Calculated properties

Task: estimate the GGA-PBEsol result for Ca6S5Se in C2/m, #12 (P = 6 GPa).
Answer: computed band-gap energy 1.84 eV

Task: estimate the HSE result for Al4Ga3InLa2 in Amm2, #38 (-1.6% strain applied along the [001] axis).
Answer: computed band-gap energy 0.00 eV

Task: estimate the optB88-vdW result for Al5Si3Sr2 in P-4m2, #115.
Answer: computed band-gap energy 0.00 eV

Task: estimate the HSE result for AgCl6RbSn in P312, #149.
Answer: computed band-gap energy 3.43 eV

Q: What does optPBE-vdW give for MoSi4Ti2Zr in Pm, #6?
A: The computed band-gap energy is 0.00 eV.

Q: What does HSE give for Ga4As3Sb in Amm2 (on the lattice of In4As3Sb)?
A: The computed band-gap energy is 0.00 eV.
Measurements on GaAs0.75Sb0.25 (alloy, F-43m) find a band gap of 1.08 eV (film, 300 K, photoemission).

Q: What does HSE give for HgS2Sn in R-3m, #166 (remark: doubtful: it relaxed to a cell whose proportions differ from the given one's by over 8%)?
A: The computed band-gap energy is 0.53 eV.

Q: What does LDA give for Ge3S4Sn in Pm, #6 (biaxially strained by +1.2% in the (001) plane)?
A: The computed band-gap energy is 1.01 eV.
Experimentally, Ge0.75Sn0.25S (Pnma) has a band gap of 1.4 eV (nanostructure, diffuse reflectance).